Computed values

* Y2Zn2Te (P-6m2): hybrid DFT (HSE06) lowest Γ-point phonon frequency excluding acoustic modes (imaginary reported as negative) 91.98 cm^-1
* LaAgCdP2 (P3m1): hybrid DFT (HSE06) a-axis length 4.307 angstrom, unit-cell parameter c 6.999 angstrom, ρ_calc 6.219 g/cm^3, average nearest-neighbor distance ⟨dNN⟩ 2.703 angstrom
* MgCd5Te6 (P3m1): PET-OMAD-S+D3(BJ) (machine-learned potential) direction-averaged lattice contribution to the thermal conductivity at 300 K 2.810 W/(m K), phonon thermal conductivity perpendicular to the c-axis at 300 K 2.859 W/(m K), κL along the c axis at 300 K 2.714 W/(m K), orientation-averaged phonon thermal conductivity at 300 K for isotopically pure material 2.851 W/(m K)
* NaAgCaSnS4 (I-4): DFT (r2SCAN) static dielectric constant κ 7.1
* Ge2Nb4GaSiSb4 (I-42m): DFT (r2SCAN) mean atomic volume 18.9 Å^3/atom
* V4Se4BrCl3 (Cm): rVV10 (remark: doubtful) direction-averaged hole mass mh (harmonic mean) 2.825 m0
* CsPd2H (Fd-3m): MACE-MPA-0 (machine-learned potential) (remark: without LO-TO splitting) highest-frequency Γ mode without LO–TO splitting 997 cm^-1
* NaSrAs (F-43m): DFT (LDA) (remark: without LO-TO splitting) highest-frequency Γ mode without LO–TO splitting 165 cm^-1
* TaNb2Si3C6 (P3m1): hybrid DFT (HSE06) (remark: doubtful: it includes the strain energy of another functional's geometry) heat of formation 0.02 eV atom⁻¹
* ScSI (R-3m): optB88-vdW direction-averaged hole mass mh (harmonic mean) 0.658 m0, Hill shear modulus 11.27 GPa, Hill-averaged Young's modulus 30.23 GPa, elastic stiffness coefficient c11 55.96 GPa, elastic stiffness coefficient c12 35.64 GPa
* Al5AsSb4 (R3m): DFT (PBEsol) direction-averaged hole mass mh (harmonic mean) 0.185 m0, Hill shear modulus 30.24 GPa, Hill-averaged Young's modulus 76.92 GPa, elastic stiffness coefficient c11 101.2 GPa, elastic stiffness coefficient c12 35.54 GPa
* α-quartz SiO2 (P3221), at 8 GPa: Vashishta (force field) mean atomic volume 10.7 Å^3/atom [lab value: SiO2 (P3121) at ambient pressure: volume = 12.58 Å³/atom (diffraction)]
* Li2AlGaI8 (C2), +0.75% uniaxial strain along [001]: hybrid DFT (HSE06) calculated smallest direct gap 3.814 eV
* Hf3ON (R3m): DFT (LDA) mean density of states in a window of roughly ±0.2 eV centred on EF 0.362 states/eV per atom
* Ba4C3F (Pm-3m), on the lattice of Ba4O3F: hybrid DFT (HSE06) mean density of states in a window of roughly ±0.2 eV centred on EF 0.981 states/eV per atom
* In5PAs4 (R3m): DFT (r2SCAN) ρ_calc 5.379 g/cm^3, average nearest-neighbor distance ⟨dNN⟩ 2.617 angstrom, a-axis length 4.291 angstrom, unit-cell parameter c 52.55 angstrom, average nearest-neighbor distance at the 4-coordinate In site 2.628 angstrom
* La2SeF2Cl2 (R-3m): HSE06+D3(BJ) calculated smallest direct gap 3.667 eV, direction-averaged hole mass mh (harmonic mean) 0.903 m0, Hill shear modulus 26.50 GPa, Hill-averaged Young's modulus 67.29 GPa, elastic stiffness coefficient c11 141.6 GPa, elastic stiffness coefficient c12 65.25 GPa
* Zn3NCl2I (Pm): DFT (r2SCAN) mean atomic volume 22.2 Å^3/atom
* RbAlPH (P63mc): hybrid DFT (HSE06) mean atomic volume 21.8 Å^3/atom
* Ti4ZnInO2 (P-6m2), -2.4% biaxial strain in the (10-10) plane: PBEsol+DMFT largest paramagnetic-state d-shell local moment at long times 0.196 Bohr magnetons, largest instantaneous d-electron local moment 1.637 Bohr magnetons, quasiparticle mass enhancement 1.275
* AgAlSe2 (I-42d), on the lattice of AgAlS2: B1WC calculated bandgap energy 2.71 eV [lab value: unstrained AgAlSe2 (I-42d): band gap = 2.5 eV]
* Ba2ScBiO6 (R-3): SevenNet-0 (machine-learned potential) heat of formation -2.47 eV atom⁻¹
* GaInSe2 (R3m): DFT (r2SCAN) (remark: doubtful) unit-cell parameter c 21.76 angstrom, average nearest-neighbor distance at the 6-coordinate Ga site 3.088 angstrom
* BiSF (Pnma): r2SCAN+D3(BJ) heat of formation -1.46 eV atom⁻¹
* Cs4H3F (I4/mmm): DFT (r2SCAN) (remark: without LO-TO splitting) highest-frequency Γ mode without LO–TO splitting 587 cm^-1
* WMoSi2C4 (P3m1), -1% uniaxial strain along [0001]: PET-OMat-S (machine-learned potential) (remark: without LO-TO splitting) highest-frequency Γ mode without LO–TO splitting 804 cm^-1
* Zn4SSe3 (P3m1), -1.5% biaxial strain in the (0001) plane: RS-DDH calculated bandgap energy 2.66 eV
* MoSe3 (Pnma): rVV10 mean atomic volume 27.4 Å^3/atom
* TaW2MoAs4 (Pmm2), on the lattice of TaW2MoP4: rev-vdW-DF2 mean density of states in a window of roughly ±0.2 eV centred on EF 0.454 states/eV per atom
* CsScGeBr3Cl3 (P1), on the lattice of RbScGeBr3Cl3: DFT (r2SCAN) (remark: without LO-TO splitting) highest-frequency Γ mode without LO–TO splitting 308 cm^-1
* HfNb4 (C2/m): PBEsol+DMFT largest paramagnetic-state d-shell local moment at long times 0.132 Bohr magnetons, largest instantaneous d-electron local moment 1.746 Bohr magnetons, quasiparticle mass enhancement 1.097
* Mg2AuAg (P4/mmm): PET-OMAD-S (machine-learned potential) incompressibility 77 GPa